First-principles data

Cr1 Na1 O4 Ti1 in No. 11 by r2SCAN meta-GGA -> bulk modulus 88 GPa
CoCu3In2 in P63/mmc by r2SCAN meta-GGA -> bulk modulus 114 GPa
Bi1 Ni9 Ta2 in No. 139 by r2SCAN meta-GGA -> bulk modulus 198 GPa
S5 Sc2 Zr1 in No. 12 by r2SCAN meta-GGA -> bulk modulus 51 GPa
In4 P1 Sb3 in No. 25 by r2SCAN+rVV10 -> bulk modulus 50 GPa
F5 Li1 Mg2 in No. 9 by r2SCAN meta-GGA -> bulk modulus 77 GPa
Au1 Ga1 Hf1 in No. 187 by r2SCAN meta-GGA -> bulk modulus 146 GPa
Al3 C3 Cr4 Y2 in No. 12 by r2SCAN meta-GGA -> bulk modulus 127 GPa
B11 Ni2 Ta2 Ti3 in No. 44 by r2SCAN meta-GGA -> bulk modulus 263 GPa
Li1 Na1 S4 Ta2 in No. 164 by r2SCAN meta-GGA -> bulk modulus 90 GPa
B2 Ca1 Os2 in No. 70 by r2SCAN meta-GGA -> bulk modulus 181 GPa
Ar2 F6 Na1 Sb1 in No. 225 by r2SCAN meta-GGA -> bulk modulus 19 GPa
Ag1 Ga3 Gd2 in No. 156 by r2SCAN meta-GGA -> bulk modulus 77 GPa
Be3 Ge1 Li2 N4 in No. 12 by r2SCAN meta-GGA -> bulk modulus 122 GPa
Sb1 Se2 Tl1 in No. 14 by r2SCAN meta-GGA -> bulk modulus 19 GPa
Hf1 N2 Ta2 in No. 166 by r2SCAN meta-GGA -> bulk modulus 287 GPa
Au3 La4 Si3 Zn4 in No. 38 by r2SCAN meta-GGA -> bulk modulus 88 GPa
CaFe2Ge2 in C2/m by r2SCAN meta-GGA -> bulk modulus 81 GPa
BaAuP in P63/mmc by r2SCAN meta-GGA -> bulk modulus 64 GPa
Cr3Si-type Nb3Sb by r2SCAN meta-GGA -> bulk modulus 180 GPa
K2 Pt1 S2 in No. 71 by r2SCAN+rVV10 -> bulk modulus 43 GPa
Ag1 La1 Sb2 in No. 129 by r2SCAN meta-GGA -> bulk modulus 64 GPa; vs experiment: bulk modulus 74 GPa (powder, synchrotron XRD in a diamond anvil cell)
disilicon dinitride oxide (Si2ON2) in No. 61 by DFT (PBE) -> bulk modulus 167 GPa
lithium bromide (LiBr) in No. 148 by DFT (PBE) -> bulk modulus 9 GPa; vs experiment: LiBr (Fm-3m): bulk modulus 23.5 GPa (ultrasonic)